Simulation summary

AsOF (No. 9), +3% biaxial strain in the (100) plane, other dimensions held; r²SCAN; orientationally averaged effective hole mass (harmonic average) 1.713 m₀
PbHg2ZnTe4 (P-4m2); HSE12; calculated band-gap energy 0.96 eV
SnZrLaKO6 (No. 82); r²SCAN (remark: doubtful); orientationally averaged effective hole mass (harmonic average) 1.672 m₀
zirconium chromium aluminum carbide (ZrCr3Al2C2) (No. 156); SCAN (remark: doubtful: it includes the strain energy of another functional's geometry); formation enthalpy -0.14 eV atom⁻¹
BaSrMn4O6 (C2/m); HSE; net magnetization 1.67 Bohr magnetons per atom
tantalum niobium carbide (Ta7NbC4) (No. 6); HSE; DOS near EF (about ±0.4 eV) 0.176 states/eV per atom
intermetallic VMnAl2 (No. 123), -3% biaxial strain in the (001) plane; PBEsol+SOC; DOS near EF (about ±0.2 eV) 0.702 states/eV per atom; largest on-site spin moment 2.364 μB; magnitude of the largest atomic orbital magnetic moment 0.018 μB
AuAgBaSiTe3Se (No. 1); GW (G₀W₀@PBE); calculated lowest direct band-gap energy E_dir 0.955 eV
C14H14Cl2N2O4Pt (C2/c), at 6 GPa; HSE06+D3; mean atomic volume 8.7 Å³ per atom; vs experiment: C14H14Cl2N2O4Pt (C2/c) at ambient pressure: volume 10.99 Å³/atom (150 K, diffraction)
Sr2NaO2I (R-3m), on the lattice of Sr2AgO2I; GGA-PBEsol; C11 83.23 GPa; C12 35.52 GPa; C13 34.50 GPa; C33 93.70 GPa; C44 -2.22 GPa
ScNaAs2O7 (No. 5); r²SCAN; mean atomic volume 13.1 Å³ per atom
intermetallic NiAl3 (No. 47), +0.8% biaxial strain in the (001) plane; WC; DOS near EF (about ±0.2 eV) 0.408 states/eV per atom; average electron speed at the Fermi level 7.504 10⁵ m/s